At the r2SCAN+D3(BJ) level, HfSnTe3S (space group Pm) shows an average volume per atom of 30.7 Å³ per atom.

At the DFT (LDA) level, zinc-blende tungsten monocarbide shows a ρ of 12.97 g/cc, a mean nearest-neighbour distance of 2.012 angstrom, an a of 4.647 angstrom and a mean W-site bond distance (CN = 4) of 2.012 angstrom. In experiments on WC (hexagonal, P-6m2), the density is 15.6 g/cm³.

According to rigid-ion Morse (force field), Mg₃ZnO₄ (space group Cmmm) (under uniaxial strain of -1.6% in the [010] direction) has an average volume per atom of 9.3 Å³ per atom.

At the DFT (LDA) level, Ga₃AlB₂N₆ (space group Cm) (P = 10 GPa) shows a calculated band gap of 3.06 eV.

According to PET-MAD-S 1.6 (machine-learned potential), Hf₂Ti₃N₅ (space group I4/mmm) (under uniaxial strain of +0.75% in the [100] direction) has a strain energy per atom of 0.593 meV atom⁻¹ and a uniaxial stress σ (positive in tension) of 2.379 GPa.

At the DFT (PBE) level, WMoO₆ (space group P4mm) (remark: doubtful: the gap is so narrow that the bands may be inverted) shows an electron effective mass m* of 0.23 m_e.

At the PET-OMat-S (machine-learned potential) level, disodium oxide (space group Pn3̄m) (remark: without LO-TO splitting) shows a top zone-centre optical mode of 418 1/cm.

At the DFT (r2SCAN) level, Ga₂Al₃BN₆ (space group Cm) (remark: doubtful: it includes the strain energy of another functional's geometry) shows an E_form of -1.07 eV per atom.

At the DFT (PBE) level, Sr₂ZrSnO₆ (space group I4/m) shows an a of 5.791 angstrom, a cell parameter along the c axis of 8.339 angstrom, a ρ of 5.715 g/cc and a mean nearest-neighbour distance of 2.195 angstrom.

At the SCAN level, PtNiGe₂ (space group Pmc2₁) shows a density of states within about 0.2 eV of the Fermi energy of 0.268 states/eV per atom.

According to DFT (r2SCAN), Ti₂CuAl (space group Pmmm) has a density of states within about 0.2 eV of the Fermi energy of 0.897 states/eV per atom.

According to DFT (PBEsol), Ca₂ScNbO₆ (space group Pmm2) has an E_form of -3.10 eV per atom.

At the DFT (r2SCAN) level, α-manganese monoarsenide shows a magnetic moment per atom of 1.82 μB/atom. Measurements on MnAs (P63/mmc) find a saturation moment per atom of 1.7 μB (hexagonal NiAs-type, single crystal, 0 K, magnetization).

At the DFT (PBEsol) level, ScInGa₂Se₆ (space group R3) (remark: doubtful) shows an electron effective mass m* of 0.08 m_e.

According to mBJ, Sr₂SnS₄ (space group Ama2) (under biaxial strain of -2.4% in the (010) plane) has an electron effective mass m* of 1.04 m_e.

At the DFT (PBE) level, Co₂PtPd (space group Pmmm) shows an average volume per atom of 13.4 Å³ per atom.

At the PBE+rVV10L level, Sc₂In (space group P6₃/mmc) (lattice fixed to that of Y₂In) shows a calculated band gap of 0.00 eV.

At the DFT (r2SCAN) level, CsInCl₂ (space group Cmcm) (lattice fixed to that of CsNaCl₂) shows a hole effective mass (harmonic mean over directions) of 0.625 m_e.

According to r2SCAN+D3(BJ), cupric fluoride (space group Pbca) (under uniaxial strain of +0.5% in the [100] direction) has a longest center-to-vertex distance in the F coordination polyhedron of 1.907 angstrom and an average Poisson strain of -0.207 %.

According to DFT (PBE), dinickel germanide (space group Pnma) has a longest center-to-vertex distance in the Ni coordination polyhedron of 2.806 angstrom.

At the PBE+D3(BJ) level, NbW₃Se₄Te₄ (space group Pm) shows an a of 5.932 angstrom, a b lattice parameter of 3.420 angstrom, a cell parameter along the c axis of 13.21 angstrom, a ρ of 9.110 g/cc, a mean nearest-neighbour distance of 2.614 angstrom and a β (conventional cell) of 90.02 deg.

According to DFT (r2SCAN), MnCo (space group Pm3̄m) has an average volume per atom of 11.5 Å³ per atom.

According to DFT (PBEsol), CoNiCuGa (space group F-43m) has an average volume per atom of 11.3 Å³ per atom.

At the DFT (PBEsol) level, Co₂Pt₂GaGe (space group P6̄m2) shows a magnetic moment per atom of 0.38 μB/atom.

At the DFT (r2SCAN) level, LiMnF3 (space group R-3) (-0.5% biaxial strain in the (11-20) plane) shows a maximum atom-resolved spin moment of 4.595 Bohr magnetons, a strain energy per atom of 0.294 meV atom⁻¹ and a mean in-plane stress (negative in compression) of -0.560 GPa.

According to DFT (PBEsol), Cs2CdZnO3 (space group Pc) has a distance from cesium to the closest atom in its first coordination shell of 2.774 angstrom and a longest center-to-vertex distance in the Cs coordination polyhedron of 3.058 angstrom.

At the DFT (LDA) level, GeSc₂Te₄ (space group R3̄m) shows an average volume per atom of 27.5 Å³ per atom.

According to PBE+U, ErCrTeO₆ (space group P3̄1c) has an average volume per atom of 12.5 Å³ per atom.

At the DFT (r2SCAN) level, gold shows an average volume per atom of 17.6 Å³ per atom. Experiment gives it a volume of 16.88 Å³/atom (293 K, diffraction).

According to DFT (PBEsol), Sr₂ScReO₆ (space group Fm3̄m) (under biaxial strain of +1.5% in the (001) plane) has a density of states within about 0.2 eV of the Fermi energy of 0.430 states/eV per atom, a strain energy per atom of 6.169 meV atom⁻¹ and a mean in-plane stress (negative in compression) of 5.244 GPa.

According to WC, PtNiGeSi (space group Pm) (P = 5 GPa) has a density of states within about 0.2 eV of the Fermi energy of 0.338 states/eV per atom.

At the rigid-ion Morse (force field) level, MgZnSn₂O₆ (space group Pmc2₁) shows a Voigt–Reuss–Hill shear modulus of 94.18 GPa, a Hill-averaged Young's modulus of 233.0 GPa, a VRH Poisson's ratio of 0.237, a v_L (polycrystal) of 6.545 km s⁻¹, a transverse wave speed c_T in a polycrystalline solid of 3.843 km s⁻¹ and a Θ_D (elastic) of 570.0 K.